DFT results

Cs3SnF5 (I4cm, No. 108)
functional: DFT (r2SCAN)
magnetic moment per atom: 0.00 μB/atom

Li2SeBr6 (R-3, No. 148)
functional: G0W0 with spin-orbit coupling
calculated band gap E_g: 3.76 eV

CsAuSe (Cmcm)
functional: hybrid DFT (HSE06)
atomic volume: 38.4 Å3/atom
lab value: volume 35.34 Å³/atom (diffraction)

Lu12Ni2Sn3 (I4/mmm, No. 139)
functional: DFT (r2SCAN)
mass per unit volume: 9.99 g/cc
atomization energy per atom: 4.59 eV atom⁻¹
total DOS at the Fermi energy: 0.49 per eV per atom

A15 Zr3Au (Pm-3n, No. 223)
functional: DFT (PBE)
magnetic moment per atom: 0.00 μB/atom

TaIr (Pmma, No. 51)
functional: DFT (PBE)
atomic volume: 16.1 Å3/atom
lab value: volume 15.47 Å³/atom (diffraction)

BiSbTe3 (R3m, No. 160)
functional: r²SCAN+D4
E_form: -0.20 eV atom⁻¹

Eu2SiO4 (C2/m), gap: HSE06, wavelength: 589, thickness: 500
functional: r²SCAN with independent particles and HSE06's gap, at 589 nm
refractive index at a wavelength of 589 nm: 2.15
double refraction for 589 nm light: 0.152
lab value: Eu2SiO4 (phase not stated): refractive index 1.84 (at 589 nm, least principal value)

Na2Sb3F11 (C2/m, No. 12)
functional: r²SCAN+rVV10
mass per unit volume: 3.88 g/cc
decomposition energy (negative if stable): 104 meV/atom
atomization energy per atom: 3.84 eV atom⁻¹

Ce3Ni2Si8 (Cmmm)
functional: DFT (PBE)
E_form: -0.62 eV atom⁻¹

LiAg2VO4 (Pmn21, No. 31)
functional: r²SCAN+rVV10
magnetic moment per atom: 0.00 μB/atom

HgPtO2 (C2/m, No. 12)
functional: r²SCAN+rVV10
mass per unit volume: 12.17 g/cc
decomposition energy (negative if stable): 154 meV/atom
atomization energy per atom: 3.55 eV atom⁻¹

YAs2P3 (P21/m, No. 11)
functional: hybrid DFT (HSE06)
calculated smallest direct band-gap energy E_g,dir: 1.02 eV

Co5S4Br2 (P-3m1, No. 164)
functional: r²SCAN+rVV10
calculated band gap E_g: 0.00 eV

Mn3Sb2As (Cmcm, No. 63)
functional: DFT (r2SCAN)
magnetic moment per atom: 1.85 μB/atom

barium zirconium borate (BaZr(BO3)2) (R-3m, No. 166)
functional: hybrid DFT (HSE06)
E_form: -3.06 eV atom⁻¹

KNiAlF6 (P312, No. 149)
functional: r²SCAN+rVV10
E_form: -3.20 eV atom⁻¹

ClF3 (P-1)
functional: diffusion Monte Carlo on cohesion (with LDA's fixed nodes)
E_coh (DMC): 1.43 eV atom⁻¹

Rb3As7 (P21, No. 4)
functional: DFT (r2SCAN)
high-frequency dielectric constant ε_∞ (r2SCAN): 5.32

CsLiAu2S2 (Cccm)
functional: DFT (PBEsol)
E_form: -0.72 eV atom⁻¹

K2YCuSe3 (P21/m)
functional: hybrid DFT (HSE06)
E_form: -1.43 eV atom⁻¹

Cs2Ta3I5Cl4 (C2/m, No. 12)
functional: rev-vdW-DF2
magnetic moment per atom: 0.00 μB/atom

YSc5Al2 (Amm2)
functional: DFT (PBE)
mass per unit volume: 3.36 g/cc
decomposition energy (negative if stable): 26 meV/atom
atomization energy per atom: 4.20 eV atom⁻¹
total DOS at the Fermi energy: 1.49 per eV per atom

Li11Sr2N5 (Cmmm, No. 65)
functional: DFT (r2SCAN)
E_form: -0.51 eV atom⁻¹